Computed values

* ordered Al1.5Ga0.5STe2 (space group P1): DFT-PBEsol directional harmonic mean hole mass ⟨1/mh*⟩⁻¹ 0.458 m₀, arithmetic mean of the Voigt and Reuss shear moduli 17.06 GPa, aggregate Young's modulus Y (VRH) 41.78 GPa, maximum phonon frequency at Γ (simulation cell) 459.1 cm-1, mixing energy relative to Ga2STe2 and Al2STe2 in the Imm2 structure 1.627 meV/atom, isotropic Poisson ratio (VRH) 0.225
* ordered SrIrZn0.5Cd1.5 (space group Pm): MACE-MPA-0 (machine-learned potential) bulk modulus K 50 GPa
* ZnTiF6 (space group Fm-3m): DFT-r2SCAN lowest optical-branch frequency at the BZ center (negative for an imaginary mode) -43.94 cm-1
* Hg2Zn4S5Se (space group R3m), -1% (0001) biaxial strain: DFT-HSE06 volume 22.1 Å³/atom
* Nb2Ag (space group Fmmm), with the lattice vectors of Nb2Cu: DFT-r2SCAN DOS within ~0.2 eV of EF 0.605 states/eV per atom, mean Fermi speed 5.416 10⁵ m/s
* PtIr (space group Pmmn): HISS volume 14.4 Å³/atom
* Pt2InF8 (space group C2/m), +1% biaxial strain in the (010) plane: DFT-r2SCAN distance from Pt to its farthest first-shell neighbor 2.029 Å
* half-Heusler MgAgSb: DFT (LDA) volume 21.8 Å³/atom; vs measured: MgAgSb (I-4c2): volume 22.27 Å³/atom (diffraction)